- ThB<sub>2</sub>O<sub>5</sub> (C2/c): r2SCAN0 volume 12.6 Å³ per atom [lab value: volume 12.59 Å³/atom (diffraction)]
- Ba<sub>31</sub>YO<sub>31</sub>N (R3m): r2SCAN0 volume 20.8 Å³ per atom
- Y<sub>7</sub>Ir<sub>6</sub> (I4/mmm), no spin: DFT-r2SCAN volume 21.3 Å³ per atom
- Cd<sub>2</sub>Zn<sub>2</sub>PSeSBr (Pc): DFT-r2SCAN volume 25.0 Å³ per atom
- beta′-CuZn: DFT-r2SCAN volume 12.4 Å³ per atom [lab value: volume 12.77 Å³/atom (diffraction)]
- Ti3O5(OH)2 (Cm): DFT-HSE06 volume 11.3 Å³ per atom [lab value: Ti3O5(OH)2 (C2/m): volume 11.31 Å³/atom (300 K, diffraction)]
- Ti4Nb4Pt9 (I4mm): DFT-PBEsol volume 15.4 Å³ per atom
- Ni<sub>3</sub>ZnC (Pm-3m): r2SCAN+rVV10 volume 10.3 Å³ per atom
- Fe8Co16BeSn7 (Fm-3m): DFT-r2SCAN volume 12.8 Å³ per atom
- bixbyite yttrium oxide: r2SCAN+U volume 14.9 Å³ per atom [lab value: volume 14.89 Å³/atom (diffraction)]
- Tl<sub>11</sub>Sr<sub>12</sub>AuBr<sub>24</sub>Cl<sub>12</sub> (Imm2): r2SCAN+rVV10 volume 33.2 Å³ per atom
- Na<sub>6</sub>O(PO<sub>4</sub>)(OH) (P2<sub>1</sub>3): DFT-r2SCAN volume 13.9 Å³ per atom
- Li<sub>2</sub>AgCdC<sub>8</sub> (P-6m2): DFT-r2SCAN volume 12.3 Å³ per atom
- Cu<sub>5</sub>MnSe<sub>4</sub> (Imma): DFT-r2SCAN volume 18.5 Å³ per atom
- orthorhombic perovskite erbium aluminate: r2SCAN0 volume 9.8 Å³ per atom
- Ba7Ca16CdBr48 (P31m): r2SCAN0 volume 36.7 Å³ per atom
- Ba<sub>3</sub>Ca<sub>4</sub>H<sub>12</sub>Cl<sub>2</sub> (P-6): DFT-r2SCAN volume 16.1 Å³ per atom
- HgCdF<sub>4</sub> (P4/mmm): r2SCAN+rVV10 volume 13.4 Å³ per atom
- KGa<sub>9</sub>Sn<sub>2</sub>O<sub>16</sub> (R-3m): DFT-r2SCAN volume 12.4 Å³ per atom
- Ca<sub>16</sub>AuTi<sub>15</sub>O<sub>48</sub> (P1): r2SCANh volume 11.2 Å³ per atom
- SnGe<sub>2</sub>Si (I-42d): DFT-r2SCAN volume 24.6 Å³ per atom
- Mn11Pt29 (R-3m): DFT-r2SCAN volume 15.0 Å³ per atom
- Y<sub>5</sub>Se<sub>6</sub>S<sub>2</sub> (P4<sub>3</sub>32): DFT-r2SCAN volume 29.3 Å³ per atom
- U<sub>5</sub>Si<sub>4</sub> (P6/mmm): DFT-r2SCAN volume 21.6 Å³ per atom
- VO(OH) (I4/m): DFT-r2SCAN volume 10.3 Å³ per atom
- CrTi<sub>23</sub>O<sub>48</sub> (Cm): DFT-r2SCAN volume 11.8 Å³ per atom
- Li<sub>5</sub>CuSi<sub>3</sub>O<sub>9</sub> (P2<sub>1</sub>): DFT-r2SCAN volume 10.1 Å³ per atom
- IrCu2Zn (P21/m), no spin: DFT-r2SCAN volume 12.6 Å³ per atom
- Ir3O7 (C2/c): DFT-r2SCAN volume 10.6 Å³ per atom
- Sr<sub>3</sub>LaAlNb<sub>4</sub>SiO<sub>14</sub> (P2<sub>1</sub>): DFT-r2SCAN volume 13.4 Å³ per atom
- Ni<sub>6</sub>Mo<sub>2</sub>Sb<sub>2</sub>O<sub>17</sub> (P-1): r2SCAN+U+rVV10 volume 11.7 Å³ per atom
- NaGdI<sub>4</sub> (P2/c): DFT-r2SCAN volume 41.9 Å³ per atom